First-principles data

orthorhombic Zn<sub>3</sub>Al<sub>2</sub>Te<sub>6</sub> (space group Pmm2, no. 25)
functional: HSEsol
computed direct gap E<sub>g</sub>^dir: 1.52 eV
ρ: 5.19 g cm⁻³
signed distance to the hull of all other phases (positive above): 28 meV atom⁻¹

Si5As2P2H8 (space group C2)
functional: HSE
computed direct gap E<sub>g</sub>^dir: 1.94 eV

triclinic Fe<sub>2</sub>Hf<sub>3</sub>Ta<sub>2</sub>O<sub>13</sub> (space group P1, no. 1)
functional: GGA-PBE
computed direct gap E<sub>g</sub>^dir: 0.25 eV

tetragonal boron oxyfluoride (space group I4mm, no. 107)
functional: r2SCAN0
computed direct gap E<sub>g</sub>^dir: 10.10 eV
ρ: 0.47 g cm⁻³
signed distance to the hull of all other phases (positive above): 49 meV atom⁻¹

rhombohedral TlGdS<sub>2</sub> (space group R-3m, no. 166)
functional: r²SCAN
computed direct gap E<sub>g</sub>^dir: 1.91 eV

trigonal Tl<sub>2</sub>Zr<sub>5</sub>Se<sub>8</sub>Br<sub>6</sub> (space group P-3, no. 147)
functional: HSE
computed direct gap E<sub>g</sub>^dir: 1.10 eV

LiGaO2 (space group Pna21)
functional: HSE
computed direct gap E<sub>g</sub>^dir: 5.09 eV
experiment: band gap = 5.6 eV (powder, optical band gap)

KTlSe (space group F-43m)
functional: HSE
computed direct gap E<sub>g</sub>^dir: 1.86 eV
ρ: 3.62 g cm⁻³

trigonal CsTlHgF<sub>6</sub> (space group P312, no. 149)
functional: HSE
computed direct gap E<sub>g</sub>^dir: 4.39 eV

orthorhombic AsP (space group Cmc2<sub>1</sub>, no. 36)
functional: HSE
computed direct gap E<sub>g</sub>^dir: 0.39 eV
experiment: P0.5As0.5 (alloy, Cmce): band gap = 0.26 eV (absorption edge from polarised infrared reflection)

Rb2HfAs2 (space group Ibam)
functional: GGA-PBE
computed direct gap E<sub>g</sub>^dir: 0.68 eV

monoclinic HfZrSiO<sub>6</sub> (space group C2, no. 5)
functional: GGA-PBE
computed direct gap E<sub>g</sub>^dir: 4.40 eV

triclinic LiBN<sub>2</sub>H<sub>6</sub> (space group P1, no. 1)
functional: HSE
computed direct gap E<sub>g</sub>^dir: 6.28 eV
ρ: 0.99 g cm⁻³

tetragonal BeSiP<sub>2</sub> (space group P-4m2, no. 115)
functional: HSE
computed direct gap E<sub>g</sub>^dir: 1.71 eV

monoclinic BaB<sub>2</sub>O<sub>3</sub>F<sub>2</sub> (space group P2<sub>1</sub>, no. 4)
functional: r²SCAN
computed direct gap E<sub>g</sub>^dir: 7.76 eV

tetragonal Ag<sub>2</sub>SrO<sub>2</sub> (space group I4<sub>1</sub>/amd, no. 141)
functional: HSE
computed direct gap E<sub>g</sub>^dir: 2.66 eV

tetragonal Cs<sub>3</sub>MnO<sub>4</sub> (space group I-42m, no. 121)
functional: GGA-PBE
computed direct gap E<sub>g</sub>^dir: 1.53 eV

orthorhombic NaTlCl<sub>2</sub> (space group Cmcm, no. 63)
functional: r2SCAN+rVV10
computed direct gap E<sub>g</sub>^dir: 2.92 eV

spinel manganese orthostannate
functional: r2SCAN+U
computed direct gap E<sub>g</sub>^dir: 0.35 eV

tetragonal Sr<sub>2</sub>TiO<sub>3</sub>F<sub>2</sub> (space group P4/nmm, no. 129)
functional: HSE
computed direct gap E<sub>g</sub>^dir: 4.71 eV

orthorhombic rubidium lead trichloride (space group Pnma, no. 62)
functional: HSE
computed direct gap E<sub>g</sub>^dir: 4.56 eV

Li4TiO4 (space group P4/nmm)
functional: HSE
computed direct gap E<sub>g</sub>^dir: 4.73 eV
ρ: 2.12 g cm⁻³
signed distance to the hull of all other phases (positive above): 171 meV atom⁻¹

Rb6As2Te7 (space group P-1)
functional: HSE
computed direct gap E<sub>g</sub>^dir: 1.21 eV

trigonal MnFe<sub>2</sub>O<sub>6</sub> (space group P312, no. 149)
functional: r2SCAN+U
computed direct gap E<sub>g</sub>^dir: 0.80 eV